Simulation summary

Calculations on the (101) face of CuAl2-type Zr2Fe (8.3 Å film) with WC yield a near-Fermi-level density of states (DOS, window half-width ≈ 0.2 eV) of 1.277 states/eV per atom.

Calculations on wurtzite cadmium(II) telluride with DFT (PBEsol) yield a calculated largest gap near EF of 0.686 eV and a calculated occupied-unoccupied gap of 0.686 eV. Experiment gives CdTe (P63mc) a band gap of 1.47 eV (film, UV-Vis absorption).

With LAK, we obtain for H_i× in SrPd2Ge2 (I4/mmm) (25-atom cell, from the pure elements) (remark: doubtful: it includes the strain energy of another functional's geometry) a formation energy E_f of 0.58 eV.

Calculations on the (010) face of ditantalum pentoxide (Cmmm) (19.4 Å film) with AM05 yield a VBM depth below vacuum of 5.52 eV.